First-principles data

1. zinc-blende CdTe [F-43m], -0.8% uniaxial strain along [001]: MACE-MPA-0 (machine-learned potential) (remark: without LO-TO splitting) maximum zone-center phonon frequency (no LO-TO splitting) 125 cm⁻¹ [experiment: unstrained CdTe (F-43m): highest zone-centre phonon 141 cm⁻¹ (Raman scattering)]
2. yttrium indium nitride Y2In3N5 [R-3m], on the lattice of Y2Sc3N5: PBEsol average distance from each atom to its closest neighbor 2.311 angstrom, mean In-site bond distance (CN = 6) 2.308 angstrom
3. cesium manganese nickel iodide Cs2MnNiI6 [P-3m1]: PBE maximum spin magnetic moment on a single atom 4.303 μ_B
4. Cd4SSeTe2 [C2/m]: LDA ΔEf -0.36 eV atom⁻¹